Q: What does r²SCAN+D3(BJ) give for SiGe3N4O2 (space group P1) (remark: doubtful: it includes the strain energy of another functional's geometry)?
A: The formation energy from the elements is -1.0 eV per atom.

Task: estimate the r²SCAN result for Mg2HgSTe2 (space group Imm2).
Answer: orientationally averaged effective hole mass (harmonic average) 0.372 m_0

Q: What does PBEsol give for Cd2SeTe (space group I-42d)?
A: The calculated bandgap is 0.5 eV.

Task: estimate the r²SCAN+D3(BJ) result for GaSe (space group P6_3/mmc) (started as NiAs type).
Answer: average volume per atom 20 Å³ per atom
Experimentally, GaSe (P-6m2) has a volume of 24.14 Å³/atom (diffraction).

Q: What does HSE12s give for In2S (space group Cmcm)?
A: The lowest zone-center optical phonon frequency (negative if imaginary) is -43.14 cm-1.

Task: estimate the HSE06 result for VCu3 (space group Pm-3m) (remark: doubtful: it includes the strain energy of another functional's geometry).
Answer: formation energy from the elements 0.1 eV per atom

Q: What does ωB97X give for GeSi5C6 (space group P3m1) (on the lattice of SnSi5C6)?
A: The calculated bandgap is 7.5 eV.

Q: What does PBEsol give for ScGa3Al4N8 (space group P3m1)?
A: The orientationally averaged effective hole mass (harmonic average) is 0.731 m_0, the Hill shear modulus is 90.82 GPa, the Hill-averaged Young's modulus is 234.5 GPa, the elastic constant C11 is 335.4 GPa and the elastic constant C12 is 124.9 GPa.

Task: estimate the r²SCAN result for MgScZr2 (space group P4mm).
Answer: ρ_ab (phonon-limited, 300 K) 87.48 μΩ·cm, c-axis ρ_e-ph at room temperature 212.3 μΩ·cm, λ_ep 0.899 and electronic MFP λ_e (T = 300 K) 2.096 nm

Q: What does PBEsol give for VTl2F4 (space group I4/mmm)?
A: The formation energy from the elements is -2.0 eV per atom.

Q: What does r²SCAN give for Hf2ZrNb6Mo3 (space group Cmmm)?
A: The bulk modulus K is 160 GPa.

Q: What does PBEsol give for Hf3GeO8 (space group P-43m) (remark: without LO-TO splitting)?
A: The ω_max(Γ) is 734 cm-1.